Y3RhIr2Zn2Sn (space group Amm2, no. 38) by DFT-r2SCAN → position of the reflectivity dip 500 nm, dip reflectivity R_dip 51 %
ErRuGa3 (space group Pm-3m) by DFT-r2SCAN → bulk modulus 125 GPa
Zr3Fe (space group C2/m, no. 12) by DFT-r2SCAN → log-log slope of magnetic moment versus volume 2.24, incompressibility K 99.0 GPa
C9H20N4 (space group Cmc21, no. 36) by r2SCAN+rVV10 → atomic volume 8 Å^3/atom [experiment: volume = 8.17 Å³/atom (200 K, diffraction)]
CaZrCl6 (space group C2/m, no. 12) by r2SCAN+rVV10 → in-plane electron effective mass 1.9 mₑ, electron DOS effective mass 2.7 mₑ, 300 K effective density of conduction-band states N_C 1.1e+20 per cm³, energy separation to the next conduction band 0.06 eV, effective mass of a hole (m*_h) 4.0 mₑ, in-plane hole mass 3.1 mₑ
SrPt2ZnSi2 (space group P-3m1, no. 164) by DFT-r2SCAN → number of electrons in occupied 5d states per Pt atom 9.1, mean energy of the filled platinum 5d states measured from the Fermi level -4.25 eV, number of electrons in occupied 3d states per Zn atom 10, mean energy of the filled zinc 3d states measured from the Fermi level -8.03 eV, number of electrons in occupied 3p states per Si atom 3.3, mean energy of the filled silicon 3p states measured from the Fermi level -3.93 eV
Zr3Ni2AuAl3 (space group P-62m, no. 189) by DFT-r2SCAN → closest Ni–Al contact distance 2.51 angstrom, closest Au–Al contact distance 2.62 angstrom, closest Zr–Ni contact distance 2.80 angstrom
C8H8B2F4 (space group P21/c, no. 14) by r2SCAN+rVV10 → slope of E_g versus pressure -49.5 meV/GPa, theoretical band gap volume deformation potential 0.67 eV, theoretical direct band gap deformation potential ∂E_g,dir/∂ln V 0.67 eV, incompressibility K 13.5 GPa